Computed values

| Formula | Space group | Case | Theory | Remark | Result | observed |
|---|---|---|---|---|---|---|
| Ag$_2$CdSiSSe$_3$ | Cm | -1% biaxial strain in the (001) plane | HSE06 | - | volume 25 Å³/atom | - |
| InScY$_4$Sb$_6$ | Cm | - | PBEsol | - | formation energy -0.7 eV/atom | - |
| Zn$_2$InN | P6$_3$/mmc | - | LDA | doubtful: it includes the strain energy of another functional's geometry | formation energy 0.1 eV/atom | - |
| K2GaAlO4 | I-4 | - | HSE06 | - | theoretical smallest direct gap 5.454 eV | - |
| Lu$_3$YO | Pm-3m | at 0.5 GPa | HSE06 | - | density of states within about 0.2 eV of the Fermi level 1.060 states/eV per atom | - |
| LuRh$_2$PtB | P4/mmm | - | PBEsol | - | formation energy -0.9 eV/atom | - |
| MgV$_2$O$_6$ (magnesium metavanadate) | C2/m | +0.8% biaxial strain in the (001) plane | PBEsol | doubtful: this method may have relaxed the cell to another structure than the given one | static dielectric constant 12 | - |
| Mg$_3$La | P6$_3$/mmc | - | r²SCAN+SOC | - | density of states within about 0.2 eV of the Fermi level 0.883 states/eV per atom | - |
| Bi$_2$GeO$_5$ | Cmc2$_1$ | +1% biaxial strain in the (001) plane | r²SCAN | - | volume 15 Å³/atom | unstrained Bi2GeO5 (Cmc21): volume 14.46 Å³/atom (diffraction) |
| ZrSi2 | Cmmm | - | r²SCAN | - | volume 17 Å³/atom | ZrSi2 (Cmcm): volume 16.71 Å³/atom (diffraction) |
| TiTaRe$_2$ | Pmmm | - | MS-PBEl | - | theoretical band gap 0.0 eV | - |
| CsYTeSe | R3m | - | TASK | doubtful | hole mass (harmonic mean over directions) 0.589 m_e | - |
| Ta$_5$Cr | P4/mmm | - | PBEsol+DMFT | - | theoretical band gap 0.0 eV | - |
| Mg$_3$Pb$_4$S$_7$ | R-3m | +0.75% uniaxial strain along [0001] | PBEsol | - | volume 22 Å³/atom | - |
| Zn$_7$S$_2$Se$_2$Te$_3$ | R3m | - | PBEsol | - | lowest optical phonon at the zone centre (negative if imaginary) 25.46 cm⁻¹; mean lattice thermal conductivity at 300 K 7.698 W/(m K); lattice thermal conductivity across the c axis at 300 K 8.228 W/(m K); lattice thermal conductivity along the c axis at 300 K 6.637 W/(m K); mean lattice thermal conductivity at 300 K with a single isotope of each element 7.934 W/(m K) | - |
| KBaSb | F-43m | - | r²SCAN-L | doubtful | mean electron effective mass 0.25 m_e | - |